Calculated properties

At the DFT (r2SCAN) level, Co2PdGeSi2 (space group P4/mmm) (under an applied pressure of 6 GPa) shows an average DOS within approximately ±0.2 eV of the Fermi level of 0.356 states/eV per atom, a spin polarization ratio near the Fermi energy of -11.43 % and a highest spin magnetic moment among all atomic sites of 0.738 μ_B.

At the hybrid DFT (HSE06) level, Mn2CrGeS6 (space group R3) (uniaxial strain ∥ [0001]: +4.5%) shows a net magnetization of 1.03 Bohr magnetons per atom.

At the r²SCAN+D3(BJ) level, C20H20F6O4PS12 (space group P-1) (uniaxial strain ∥ [010]: +1.5%) shows a computed band-gap energy of 0.00 eV.

At the DFT (r2SCAN) level, CaB6 (calcium hexaboride) (space group Pm-3m) shows a theoretical density of 2.457 g/cm3, a mean NN distance of 1.867 Å, a unit-cell edge length a of 4.139 Å and a mean distance between the calcium site and the 24 closest atoms of 3.044 Å. As measured, it has a density of 2.49 g/cm³ (298 K) and a = 4.15 Å (CaB6 type (D21)).

According to BLYP+D3(BJ), Mg2SnS4 (space group I-42m) (remark: without LO-TO splitting) has a highest phonon wavenumber at q = 0 (without LO–TO splitting) of 381 cm⁻¹. In experiments on Mg2SnS4 (Pnma), the highest zone-centre phonon is 400 cm⁻¹ (Raman).

According to HSE06+D3(BJ), ordered In0.875Ga0.125Se0.5S0.5 (space group P3m1) (under biaxial strain of +3% in the (0001) plane, other dimensions fixed) has a computed band-gap energy of 0.99 eV.

At the PET-MAD-S 1.6 (machine-learned potential) level, CaSc2O4 (calcium scandate) (space group Pnma) (under an applied pressure of 20 GPa) shows an average volume per atom of 10.5 A^3/atom. In experiments on CaSc2O4 (Pnma) at ambient pressure, the volume is 12.20 Å³/atom (diffraction).

According to DFT-PBEsol, In6GaAs6Sb (space group R3m) has an average volume per atom of 28.3 A^3/atom.

According to DFT-PBEsol, PbCdSn2Se4 (space group Imma) has a configurational energy (P2/m ordering taken as zero) of 0.026 meV atom⁻¹.

According to HSEsol, Ba2TiOS3 (space group Immm) has a computed band-gap energy of 1.68 eV.

According to MACE-MPA-0 (machine-learned potential), ordered Ga1.5Al1.5N2Sb (space group P3m1) (remark: without LO-TO splitting) has a highest phonon wavenumber at q = 0 (without LO–TO splitting) of 664 cm⁻¹.

At the DFT (r2SCAN) level, Pb3SeTe2 (space group I4/mmm) shows a median optical transition energy of 2.424 eV.

At the DFT (r2SCAN) level, Y2Co2CIn2 (space group C2/m) (under an applied pressure of 10 GPa) shows a largest Co–ligand distance in the first coordination shell of 1.751 Å and a (V − V_0)/V_0 of -8.636 %.

At the DFT-PBEsol level, FeZnPb2O6 (space group R3) (under uniaxial strain of +3% in the [0001] direction, other dimensions fixed) shows an average DOS within approximately ±0.2 eV of the Fermi level of 0.262 states/eV per atom, a spin polarization ratio near the Fermi energy of -25.47 %, a highest spin magnetic moment among all atomic sites of 3.638 μ_B, an E(ε) − E(0) of 5.476 meV atom⁻¹ and a uniaxial stress σ (positive in tension) of 5.095 GPa.

According to PBEsol+D3(BJ)-ATM, ordered Ga1.5Al1.5P2N (space group P3m1) (-3.6% isotropic strain within the (11-20) plane) has an average volume per atom of 15.7 A^3/atom.

According to DFT-PBEsol, U4B3C5 (space group Pmm2) (uniaxial strain ∥ [100]: +2.4%) has an average DOS within approximately ±0.4 eV of the Fermi level of 1.149 states/eV per atom, an E(ε) − E(0) of 5.001 meV atom⁻¹ and a uniaxial stress σ (positive in tension) of 5.452 GPa.

According to DFT-PBEsol, FePt5 (space group Cmmm) (antiferromagnetic order between adjacent (110) planes) has a computed band-gap energy of 0.00 eV.

According to SG4, Sc2CoCGe (space group C2/m) has an average DOS within approximately ±0.2 eV of the Fermi level of 0.581 states/eV per atom.

At the hybrid DFT (HSE06) level, InGa4P2As3 (space group Imm2) (-1.5% biaxial strain in the (001) plane) shows a unit-cell edge length a of 3.944 Å, a cell parameter along the b axis of 3.952 Å, a c-axis lattice parameter of 28.83 Å, a theoretical density of 5.029 g/cm3, a mean NN distance of 2.424 Å and a minimum first-shell distance around Ga of 2.378 Å.

At the BLYP level, Ti2NbVO8 (space group Pmmm) shows an average DOS within approximately ±0.4 eV of the Fermi level of 0.454 states/eV per atom, a spin polarization ratio near the Fermi energy of 58.13 % and a highest spin magnetic moment among all atomic sites of 1.303 μ_B.

According to hybrid DFT (HSE06), Pt2NiRu3 (space group R3m) has a computed band-gap energy of 0.00 eV.

According to SOGGA, Mg2Si (magnesium silicide) (space group Pnma) (under an applied pressure of 4 GPa) has an average volume per atom of 18.2 A^3/atom. In experiments on Mg2Si (Fm-3m) at ambient pressure, the volume is 21.34 Å³/atom (diffraction).

At the DFT (r2SCAN) level, CrAu5 (space group Cmmm) (uniaxial strain ∥ [010]: -2.4%) shows a net magnetization of 0.73 Bohr magnetons per atom.

At the DFT (r2SCAN) level, TiGe3 (space group Cmcm) shows a formation energy of -0.19 eV atom⁻¹.

At the rVV10 level, CTe2 (carbon ditelluride) (space group Pbcn) (under an applied pressure of 1.5 GPa) shows a computed minimum direct band gap of 0.410 eV.

At the hybrid DFT (HSE06) level, HgZn5Se2Te4 (space group P3m1) shows a formation energy of -0.59 eV atom⁻¹.

At the rev-vdW-DF2+SOC level, HfVBr6 (space group P-31m) (FM configuration) shows a net magnetization of 0.37 Bohr magnetons per atom.

At the DFT (r2SCAN) level, Ga4Al2AsSb5 (space group C2) (-1% isotropic strain within the (001) plane) shows a hole eff. mass (directional harmonic avg.) of 0.151 m₀, an E(ε) − E(0) of 2.035 meV atom⁻¹ and an average in-plane stress (tensile positive) of -1.139 GPa.

At the DFT (r2SCAN) level, Mo3Cr2 (space group P4/mmm) (under uniaxial strain of +2.4% in the [001] direction, other dimensions fixed) shows an average DOS within approximately ±0.2 eV of the Fermi level of 0.591 states/eV per atom, an E(ε) − E(0) of 11.36 meV atom⁻¹ and a uniaxial stress σ (positive in tension) of 10.69 GPa.

According to DFT (r2SCAN), PbSrPBr (space group R3m) (uniaxial strain ∥ [1-100]: +1%) has a hole eff. mass (directional harmonic avg.) of 0.836 m₀.

According to DFT (LDA), CuNbSe3 (space group R-3) has an average volume per atom of 19.3 A^3/atom.

According to hybrid DFT (HSE06), WMg6 (space group Fm-3m) has an average DOS within approximately ±0.2 eV of the Fermi level of 0.643 states/eV per atom.